Calculated properties

r²SCAN gives Sc2NbZn (P4/mmm) (-1.2% biaxial strain in the (100) plane) a lattice constant c of 7.889 angstrom, a theoretical density of 5.362 g/cm^3, an average nearest-neighbor distance ⟨d_NN⟩ of 2.916 angstrom, a shortest Sc–X distance (X in the first shell) of 2.871 angstrom, a maximum distance from Sc to its first-shell neighbors of 3.155 angstrom and a relative change in the (100) interplanar spacing of 0.893 %.

PET-OMat-S (machine-learned potential) predicts that MoNb2Zn (P4/mmm, No. 123) (-0.75% uniaxial strain along [110]) has a ΔE vs. the undeformed cell of 0.591 meV atom⁻¹ and a longitudinal stress in uniaxial tension (+) or compression (−) of -1.437 GPa.

PET-OMat-S (machine-learned potential) predicts that Ba2CoCu2O2S2 (I4/mmm, No. 139) (at 6 GPa) (remark: doubtful: it relaxed to a cell whose proportions differ from the given one's by over 8%) has a lowest zone-centre optic mode frequency (negative when imaginary) of 57.54 cm^-1.

GGA-PBEsol gives CuSb3Zr2 (P-4m2, No. 115) an atomic volume of 21 Å³ per atom. As measured, it has a volume of 22.51 Å³/atom (diffraction).

PET-OMAD-S (machine-learned potential) gives ordered HgSe0.5Te0.5 (P3m1, No. 156) (+2.25% uniaxial strain along [1-100]) a ΔE vs. the undeformed cell of 1.735 meV atom⁻¹ and a longitudinal stress in uniaxial tension (+) or compression (−) of 0.789 GPa.

PET-MAD-S 1.6 (machine-learned potential) gives As2Ga4NSb (I-4, No. 82) a bulk modulus B of 75 GPa.

PET-OMAD-S (machine-learned potential) gives SnZrI4Cl2 (P-1) a polycrystalline transverse sound velocity of 1.331 km s⁻¹ and a Θ_D (elastic) of 133.7 K.

DFT-LDA predicts that K2AlTlTe4 (I-42m) has an enthalpy of formation of -0.7 eV/atom.

r²SCAN predicts that AgCuGeHgSe4 (I-4, No. 82) (-0.5% biaxial strain in the (100) plane) has a ΔE vs. the undeformed cell of 0.195 meV atom⁻¹ and an average in-plane stress (tensile positive) of -0.261 GPa.

GGA-PBEsol predicts that L10 CoPt (P4/mmm, No. 123) (+1% uniaxial strain along [001]) has a net spin moment of 1.1 μB/atom. As measured, unstrained CoPt (P4/mmm) has a net moment of 1.2 μB/atom.

HISS predicts that Bi2MnO6 (P-31m, No. 162) (remark: not the ground state; doubtful) has a largest normal-mode wavenumber at the simulation cell's Brillouin-zone center of 630.5 cm^-1.

r²SCAN gives Ta4Ti3W2 (P-3m1, No. 164) (on the lattice of Ta4W2Mo3) a phonon contribution to the basal-plane electrical resistivity at 300 K of 41.28 μΩ·cm, a ρ_c (phonon-limited, 300 K) of 47.64 μΩ·cm, a λ of 0.964 and a 300 K electron mean free path of 1.936 nm.

r²SCAN predicts that Ga2InN4Sc (P3m1, No. 156) (at 1.5 GPa) has a computed smallest valence-to-conduction band gap at the same k-point of 1.510 eV.

GGA-PBEsol gives Ga3Li3Pd2PtZr3 (Imm2, No. 44) (remark: doubtful) an average ε_∞ of 19.48 and a polarization-averaged long-wavelength refractive index of 4.413.

GGA-PBEsol gives OsSi2 (P4/mmm, No. 123) an atomic volume of 15 Å³ per atom.

rVV10 gives AgBS2 (C2/c) an atomic volume of 20 Å³ per atom.

HSE06+BSE gives La2NaO6Ta (P21/c, No. 14) (+2.25% shear strain between [010] and [100]) (remark: doubtful) an E_b^exc of the direct-exciton ground state of 0.991 eV, an excitation energy of the lowest-lying bright excitonic state of 5.081 eV and a refractive index n at 589 nm with electron-hole interaction of 2.121.

r²SCAN gives NaO2Cl (C2/c) an atomic volume of 15 Å³ per atom.

SCAN+rVV10 predicts that BIn4Sb5 (Imm2, No. 44) has a computed bandgap energy of 0.0 eV.

GGA-PBEsol gives HfS (I41md) (on the lattice of TiS) an average nearest-neighbor distance ⟨d_NN⟩ of 2.447 angstrom and a ⟨d⟩ from the Hf site to its 6 NNs of 2.448 angstrom.

r²SCAN gives Pt2Mo-type VNi2 (Immm) (+3% uniaxial strain along [001], other dimensions held) a D(E) averaged from about 0.2 eV below to about 0.2 eV above E_F of 0.820 states/eV per atom, a mean carrier speed at the Fermi energy of 3.597 10⁵ m/s, a ΔE vs. the undeformed cell of 11.83 meV atom⁻¹ and a longitudinal stress in uniaxial tension (+) or compression (−) of 10.85 GPa.

GGA-PBEsol gives CaMgSe2 (R3m, No. 160) a direction-averaged hole mass m_h (harmonic mean) of 0.369 mₑ, a modulus of rigidity (Hill average) of 32.38 GPa, a VRH-averaged elastic modulus E of 81.60 GPa, a relative energy vs. the R-3m polymorph of 70.48 meV atom⁻¹ and a Poisson's ratio (Voigt–Reuss–Hill average) of 0.260.

MACE-MPA-0 (machine-learned potential) gives AuIn (Pnma, No. 62) a lowest zone-centre optic mode frequency (negative when imaginary) of 31.77 cm^-1.

PET-OMat-S (machine-learned potential) gives GaSiTi6 (P-6m2, No. 187) a stiffness matrix element C11 of 73.98 GPa, a stiffness matrix element C12 of 205.6 GPa, a stiffness matrix element C13 of 90.25 GPa, a stiffness matrix element C33 of 205.7 GPa and a stiffness matrix element C44 of 59.09 GPa.

GFN1-xTB (tight binding) predicts that ordered In0.5Al0.5P (P-4m2, No. 115) (+1% biaxial strain in the (001) plane) has a ΔE vs. the undeformed cell of 1.234 meV atom⁻¹ and an average in-plane stress (tensile positive) of 0.825 GPa.

mBEEF gives Si6Ti2W (C222, No. 21) an enthalpy of formation of -0.4 eV/atom.

r²SCAN+SOC gives N6NbTa5 (I4/mmm, No. 139) an atomic volume of 13 Å³ per atom.

SevenNet-0 (machine-learned potential) gives Mg2Se3SiTe (Cm, No. 8) an atomic volume of 29 Å³ per atom.

HSE gives AlNbO4 (Cmmm, No. 65) (+3% uniaxial strain along [100], other dimensions held) a computed smallest valence-to-conduction band gap at the same k-point of 2.950 eV, a ΔE vs. the undeformed cell of 16.34 meV atom⁻¹ and a longitudinal stress in uniaxial tension (+) or compression (−) of 17.20 GPa.

r²SCAN gives BaCdPt4 (F-43m, No. 216) a D(E) averaged from about 0.2 eV below to about 0.2 eV above E_F of 0.703 states/eV per atom.

optPBE-vdW predicts that C2MoSiW2 (Amm2, No. 38) has a computed bandgap energy of 0.0 eV.

SevenNet-0 (machine-learned potential) gives Cu2ZnPbS4 (I-42m) a stiffness matrix element C44 of 19.46 GPa, a Poisson's ratio (Voigt–Reuss–Hill average) of 0.389, a longitudinal acoustic velocity (polycrystalline average) of 3.996 km s⁻¹, a polycrystalline transverse sound velocity of 1.706 km s⁻¹ and a Θ_D (elastic) of 207.3 K.